{"compound": "Ru8V", "space_group": "I4/mmm", "method": "PET-OMat-S (machine-learned potential)", "remark": "without LO-TO splitting", "highest-frequency Γ mode without LO–TO splitting [1/cm]": 222}
{"compound": "CO2", "space_group": "R-3c", "system": "external pressure of 4 GPa", "method": "rVV10", "remark": "without LO-TO splitting", "highest-frequency Γ mode without LO–TO splitting [1/cm]": 2335, "experimental value": "CO2 (alpha-CO2 (cubic), Pa-3): highest zone-centre phonon 2344 cm⁻¹ (film, 65 K, infrared transmission spectroscopy)"}
{"compound": "PbCs2ClI3", "space_group": "Immm", "method": "DFT-PBEsol", "remark": "without LO-TO splitting", "highest-frequency Γ mode without LO–TO splitting [1/cm]": 135}
{"compound": "Zn2Pt2La", "space_group": "P4/mmm", "method": "MACE-MPA-0 (machine-learned potential)", "remark": "without LO-TO splitting", "highest-frequency Γ mode without LO–TO splitting [1/cm]": 212}
{"compound": "FrK2AgAu2Sb2", "space_group": "C2/m", "method": "PET-MAD-S 1.6+D3(BJ) (machine-learned potential)", "remark": "without LO-TO splitting", "highest-frequency Γ mode without LO–TO splitting [1/cm]": 194}
{"compound": "Ga2AlAs2Bi", "space_group": "P3m1", "method": "GAM", "remark": "without LO-TO splitting", "highest-frequency Γ mode without LO–TO splitting [1/cm]": 328}
{"compound": "FeIrCaP2", "space_group": "I-4m2", "method": "MACE-MPA-0 (machine-learned potential)", "remark": "without LO-TO splitting", "highest-frequency Γ mode without LO–TO splitting [1/cm]": 333}
{"compound": "RbTlHg2Sb2", "space_group": "P-3m1", "method": "DFT-r2SCAN", "remark": "without LO-TO splitting", "highest-frequency Γ mode without LO–TO splitting [1/cm]": 126}
{"compound": "C18H12N2Se2", "space_group": "P-1", "method": "r²SCAN+D3(BJ)", "remark": "doubtful: it relaxed to a cell whose proportions differ from the given one's by over 8%; without LO-TO splitting", "highest-frequency Γ mode without LO–TO splitting [1/cm]": 3318}
{"compound": "Mg2N", "space_group": "R-3m", "method": "rVV10", "remark": "without LO-TO splitting", "highest-frequency Γ mode without LO–TO splitting [1/cm]": 470}
{"compound": "C6H8N2O2", "space_group": "P2_1/c", "system": "external pressure of 3 GPa", "method": "r²SCAN+D3(BJ)", "remark": "without LO-TO splitting", "highest-frequency Γ mode without LO–TO splitting [1/cm]": 3203}
{"compound": "In2Ir2La", "space_group": "I4/mmm", "method": "DFT-HSE06", "remark": "without LO-TO splitting", "highest-frequency Γ mode without LO–TO splitting [1/cm]": 215}
{"compound": "TiCe2O6", "space_group": "P-3m1", "method": "MACE-MPA-0 (machine-learned potential)", "remark": "without LO-TO splitting", "highest-frequency Γ mode without LO–TO splitting [1/cm]": 556}
{"compound": "GaPtIrFe", "space_group": "F-43m", "method": "SevenNet-0 (machine-learned potential)", "remark": "without LO-TO splitting", "highest-frequency Γ mode without LO–TO splitting [1/cm]": 187}
{"compound": "Na2K2PoSe", "space_group": "P4/nmm", "method": "DFT-PBEsol", "remark": "without LO-TO splitting", "highest-frequency Γ mode without LO–TO splitting [1/cm]": 202}
{"compound": "InCuPdTi", "space_group": "F-43m", "method": "PET-OMat-S (machine-learned potential)", "remark": "without LO-TO splitting", "highest-frequency Γ mode without LO–TO splitting [1/cm]": 191}